{"formula": "AlGa2P2As", "sg": "P-3m1, #164", "case": "at 4.5 GPa", "xc": "PBEsol", "DOS within ~0.2 eV of EF [states/eV per atom]": 0.407}
{"formula": "InCuY", "sg": "P-62m, #189", "xc": "optB88-vdW", "DOS within ~0.4 eV of EF [states/eV per atom]": 0.538}
{"formula": "CdTlF2Cl", "sg": "P4mm, #99", "xc": "rVV10", "cell volume per atom [A^3/atom]": 21.6}
{"formula": "α-MoTe2", "case": "-1% [0001] uniaxial strain", "xc": "rVV10", "lowest optical-branch frequency at the BZ center (negative for an imaginary mode) [cm^-1]": 24.48, "direction-averaged lattice contribution to the thermal conductivity at 300 K [W/(m·K)]": 14.51, "300 K lattice thermal conductivity (LTC) transverse to the c axis [W/(m·K)]": 20.16, "c-axis lattice thermal conductivity at 300 K [W/(m·K)]": 3.207, "orientation-averaged phonon thermal conductivity at 300 K for isotopically pure material [W/(m·K)]": 15.44, "measured": "unstrained MoTe2 (P63/mmc): thermal conductivity 2.5 W/(m K) (single crystal, along c, 300 K, TDTR), thermal conductivity 19 W/(m K) (single crystal, in the basal plane, 300 K, beam-offset TDTR)"}
{"formula": "ZnHg2Cd2S5", "sg": "R3m, #160", "case": "+1.5% (0001) biaxial strain, out-of-plane dimension fixed", "xc": "r2SCAN", "remark": "without LO-TO splitting", "highest optical phonon frequency at Γ [cm^-1]": 312}
{"formula": "Hf4RhAu", "sg": "P4/mmm", "xc": "MS0", "theoretical electronic band gap [eV]": 0.00}
{"formula": "CdHgC4N4S4", "sg": "I-4, #82", "case": "+3% strain along the [100] axis, no transverse cell relaxation", "xc": "HSE06", "theoretical lowest direct bandgap [eV]": 3.738, "measured": "unstrained CdHgC4N4S4 (I-4): band gap 3.27 eV"}
{"formula": "Zr2NbC", "sg": "Cmcm, #63", "xc": "PBEsol", "heat of formation [eV/atom]": -0.22}
{"formula": "Pb2CdBeP4", "sg": "I-4, #82", "xc": "PBE0", "theoretical lowest direct bandgap [eV]": 1.081}
{"formula": "Au2ScLaO6", "sg": "P2/m, #10", "xc": "PBEsol", "Hill-averaged shear modulus GH [GPa]": 31.24, "aggregate Young's modulus Y (VRH) [GPa]": 85.66, "isotropic Poisson ratio (VRH)": 0.371, "vL (polycrystal) [km/s]": 4.405, "transverse wave speed cT in a polycrystalline solid [km/s]": 1.994, "ΘD (elastic) [K]": 276.1}
{"formula": "CuAuAgSbTe4", "sg": "P222, #16", "xc": "PET-MAD-S 1.6 (machine-learned potential)", "cell volume per atom [A^3/atom]": 27.5}
{"formula": "Cd5S2Se2Te", "sg": "R3m, #160", "xc": "PET-OMat-S (machine-learned potential)", "c44 [GPa]": 28.10, "isotropic Poisson ratio (VRH)": 0.317, "vL (polycrystal) [km/s]": 3.797, "transverse wave speed cT in a polycrystalline solid [km/s]": 1.964, "ΘD (elastic) [K]": 228.6}
{"formula": "CuNbB", "sg": "P-62m, #189", "xc": "WC", "DOS within ~0.2 eV of EF [states/eV per atom]": 0.467}
{"formula": "NaN3", "sg": "I4/mcm", "xc": "PBEsol", "ΘD (elastic) [K]": 393.1}
{"formula": "GaMo4Ge", "sg": "P4/mmm, #123", "xc": "MACE-MPA-0 (machine-learned potential)", "heat of formation [eV/atom]": -0.07}
{"formula": "SbSO", "sg": "I4/mmm, #139", "case": "+2% [110] uniaxial strain", "xc": "r2SCAN", "strain averaged over the two transverse directions [%]": -0.369}
{"formula": "ordered Sn0.25Si0.75", "sg": "P-4m2, #115", "xc": "PBEsol on HSE06 bands with spin–orbit coupling", "remark": "doubtful", "hole mobility perpendicular to the c axis at 300 K [cm²/(V s)]": 3428, "hole mobility parallel to c at T = 300 K [cm²/(V s)]": 3279, "longitudinal hole mobility μh (along the stress, T = 300 K) [cm²/(V s)]": 3428, "mean hole mobility transverse to the applied stress at 300 K [cm²/(V s)]": 3353}
{"formula": "Cu4NiZr", "sg": "F-43m, #216", "xc": "r2SCAN-L", "DOS within ~0.2 eV of EF [states/eV per atom]": 0.423}
{"formula": "TlK2AsI6", "sg": "R3, #146", "xc": "PBEsol", "bulk modulus K [GPa]": 14}
{"formula": "AlAgPdHf", "sg": "F-43m, #216", "case": "at 20 GPa", "xc": "LDA", "remark": "without LO-TO splitting", "highest optical phonon frequency at Γ [cm^-1]": 284}
{"formula": "Ti2W2S7Se", "sg": "P3m1, #156", "case": "biaxially strained by +3% in the (0001) plane", "xc": "optB86b-vdW", "theoretical electronic band gap [eV]": 0.00}
{"formula": "MgInIBrCl", "sg": "Pmmm", "xc": "TPSSh", "remark": "doubtful: the cell and its end members may not have kept one structure", "formation energy referenced to the P4/mmm phases of MgInBr2Cl and MgInI2Cl [meV/atom]": 4.042}
{"formula": "NbAs", "sg": "I4_1md, #109", "case": "biaxially strained by -1% in the (110) plane", "xc": "HISS", "theoretical electronic band gap [eV]": 0.00, "measured": "unstrained NbAs (I41md): band gap 0 eV (a metal, no gap)"}
{"formula": "HfZrSi", "sg": "Ima2", "xc": "r2SCAN", "unit-cell parameter a [Å]": 5.236, "b-axis length [Å]": 6.594, "unit cell dimension c [Å]": 6.594, "ρ [g/cm³]": 8.689, "nearest-neighbor distance averaged over all atoms [Å]": 2.744}
{"formula": "Ba4PI5", "sg": "C2/m", "xc": "r2SCAN+D3(BJ)-ATM+SOC", "remark": "doubtful: it includes the strain energy of another functional's geometry", "heat of formation [eV/atom]": -2.07}
{"formula": "GaIn3P2Sb2", "sg": "R3m, #160", "case": "+3.6% (0001) biaxial strain, out-of-plane dimension fixed", "xc": "PBEsol", "lowest optical-branch frequency at the BZ center (negative for an imaginary mode) [cm^-1]": 32.29}
{"formula": "Pd2HfSi", "sg": "P6_3/mmc, #194", "xc": "LAK", "heat of formation [eV/atom]": -0.57}
{"formula": "Pt5Mn", "sg": "Cmmm, #65", "case": "biaxially strained by +2% in the (010) plane", "xc": "HSE06", "cell volume per atom [A^3/atom]": 15.3}
{"formula": "GeZr2TiO8", "sg": "Cmm2, #35", "xc": "GW (G₀W₀@HSE06)", "theoretical lowest direct bandgap [eV]": 4.319}
{"formula": "CuCsS", "sg": "Cmcm, #63", "case": "+1.2% [010] uniaxial strain", "xc": "PBEsol", "remark": "without LO-TO splitting", "highest optical phonon frequency at Γ [cm^-1]": 429}
{"formula": "V2Hf2CN3", "sg": "Pmm2, #25", "xc": "PBEsol", "heat of formation [eV/atom]": -1.26}
{"formula": "ZnCdMg4O6", "sg": "P2/m, #10", "xc": "PBEsol+D3(BJ)", "heat of formation [eV/atom]": -2.50}